First-principles data

rhombohedral ordered Ga$_{0.8}$Al$_{0.2}$P$_{0.4}$As$_{0.6}$ (11$\bar{2}$0) (R3m), 3.9 Å film | r2SCAN meta-GGA | ionization potential 5.63 eV
Bi2In2As3Br3 (Cm), sheet, 1 layer | HSE06@PBE (remark: doubtful) | ionization potential 5.53 eV
scheelite-type CaMoO$_{4}$ (0 0 1) (I4$_{1}$/a), 11.3 Å film | DFT (PBEsol) | ionization potential 7.40 eV
orthorhombic ZrSSe (1 1 0) (Imma), 8.0 Å film | DFT (PBE) | ionization potential 5.62 eV
rhombohedral ordered Cd$_{0.5}$Zn$_{0.5}$Te (11$\bar{2}$0) (R3m), 4.5 Å film | DFT (PBEsol) | ionization potential 5.45 eV
rhombohedral NaBiSSe (11$\bar{2}$0) (R3m), 8.2 Å film | PBE+D3(BJ) | ionization potential 4.79 eV
SiS$_{2}$, In at the Si position in a sheet, 1 in 8 | HSEsol (remark: doubtful) | ionization potential 7.15 eV
rhombohedral Sb$_{2}$Se$_{3}$, freestanding sheet, 2 layers | HSE06+D3(BJ) (remark: doubtful: the step to a band edge, which was taken from another method's bands, may not hold here) | ionization potential 5.34 eV [measured: Sb2Se3 (orthorhombic, Pbnm setting, Pnma): ionisation energy = 5.13 eV ((100) face, XPS valence band edge and secondary electron cut-off)]
trigonal ordered Cd$_{0.5}$Hg$_{0.5}$Te (11$\bar{2}$0) (P3m1), 9.2 Å film | DFT (PBE) | ionization potential 5.13 eV
monoclinic In$_{2}$AlP$_{3}$ (0 1 0) (Cc), 10.5 Å film | DFT (PBEsol) | ionization potential 5.34 eV
orthorhombic LaSbO$_{4}$ (0 1 0) (Pbcn), 12.9 Å film | PBE0@PBE | ionization potential 6.89 eV
alpha-NaN$_{3}$ (1 0 0), 17.7 Å film | DFT (PBEsol) | ionization potential 5.55 eV